DFT results

| Crystal | Symmetry | Theory | ion-clamped dielectric constant (r²SCAN) | expt. |
|---|---|---|---|---|
| Sr3PbSe2S2 | I4/mmm | r2SCAN meta-GGA | 6.59 | - |
| Ba2SrIn2O6 | I4/mmm | r2SCAN meta-GGA | 4.15 | - |
| CaMgTi2O6 | R3 | r2SCAN meta-GGA | 4.87 | - |
| CdBe(SCN)4 | C2 | r2SCAN meta-GGA | 2.32 | - |
| alpha-PbO2-type calcium chloride | - | r2SCAN meta-GGA | 2.72 | - |
| Rb3TaSe4 | Pnma | r2SCAN meta-GGA | 3.82 | - |
| HBO2 (metaboric acid) | R3 | r2SCAN meta-GGA | 2.63 | - |
| cubic antiperovskite Rb3OBr | - | r2SCAN meta-GGA | 2.81 | - |
| (BrCl)2(BrF3) | P1 | r2SCAN meta-GGA | 3.65 | - |
| Tl2TeO3 | Pmn21 | r2SCAN meta-GGA | 4.94 | - |
| Sr2GaNbO6 | R-3m | r2SCAN meta-GGA | 4.49 | - |
| Ba2LaNbO6 | C2/m | r2SCAN meta-GGA | 4.49 | - |
| KNbCl6 | F-43m | r2SCAN meta-GGA | 3.23 | - |
| β-lithium gallate | - | r2SCAN meta-GGA | 3.11 | electronic permittivity 3.027 (along a, ellipsometry) |
| NaPbF3 | P63 | r2SCAN meta-GGA | 2.59 | - |
| SrTiSiO5 | C2/c | r2SCAN meta-GGA | 4.13 | - |
| CsBiS2 | R-3m | r2SCAN meta-GGA | 7.01 | - |
| vacancy-ordered double perovskite cesium hafnium chloride | - | r2SCAN meta-GGA | 2.75 | - |
| PbHfO3 (lead hafnate) | R3m | r2SCAN meta-GGA | 5.37 | - |
| LuTiNbO6 | P3 | r2SCAN meta-GGA | 4.80 | - |
| Cs2MgH4 | C2/m | r2SCAN meta-GGA | 2.89 | - |
| cubic thoria | - | r2SCAN meta-GGA | 4.51 | electronic permittivity 4.3 (square of refractive index above lattice frequencies) |
| Pt3Sn2Se6 | P3m1 | r2SCAN meta-GGA | 13.26 | - |
| 2H-YCuO2 | P63/mmc | r2SCAN meta-GGA | 4.64 | - |
| BeCN2 | Pc | r2SCAN meta-GGA | 4.26 | - |
| Al2UO6 | P-31m | r2SCAN meta-GGA | 4.95 | - |
| LiYS2 | R-3m | r2SCAN meta-GGA | 5.30 | - |
| SrSi6N8 | Imm2 | r2SCAN meta-GGA | 4.30 | - |
| Cd(OH)Br (cadmium hydroxybromide) | R3m | r2SCAN meta-GGA | 3.83 | - |
| Zn2P2Se6 (zinc phosphorus triselenide) | P-31c | r2SCAN meta-GGA | 7.72 | - |
| GeI2 (germanium diiodide) | Pnma | r2SCAN meta-GGA | 7.51 | - |
| RbCO2Cl | C2/m | r2SCAN meta-GGA | 1.92 | - |